At the DFT (PBEsol) level, ordered CdS₀.₂₅Se₀.₂₅Te₀.₅ [P3m1] (uniaxially strained by -2% along [0001]) shows a V/N of 30.0 Å^3/atom.

According to DFT (PBEsol), SrHfBi₂Sb₂ [Aem2] (under biaxial strain of -1.5% in the (100) plane) has a V/N of 28.8 Å^3/atom.

According to DFT (PBE), Cd₆S₅Te [P3m1] has a V/N of 28.1 Å^3/atom.

According to DFT (PBEsol), CdZn₂Sn [F4̄3m] has a V/N of 19.8 Å^3/atom.

According to PBE+D3, PbSnO2 [P4mm] (-1% uniaxial strain along [001]) has a V/N of 19.6 Å^3/atom.

According to DFT (PBEsol), InGa2N3 [P3m1] has a V/N of 12.7 Å^3/atom.

Experiment gives Au (Fm-3m) a volume of 16.96 Å³/atom (diffraction). At the DFT (PBE) level, body-centered cubic Au shows a V/N of 18.0 Å^3/atom.

According to DFT (PBEsol), double perovskite Sr₂AlTaO₆ [Fm3̄m] has a V/N of 11.8 Å^3/atom.

At the rev-vdW-DF2 level, ordered Sn₀.₅Ge₀.₅S₀.₂₅Se₀.₇₅ [Pm] shows a V/N of 24.7 Å^3/atom.

According to PET-MAD-S 1.6 (machine-learned potential), wurtzite BeSe [P63mc] has a V/N of 17.3 Å^3/atom.

At the DFT (PBE) level, NaBiSSe [R3m] shows a V/N of 26.0 Å^3/atom.

At the DFT (PBEsol) level, PdPtGe₂ [P4mm] (relaxed from a Pmm2 structure) shows a V/N of 15.6 Å^3/atom.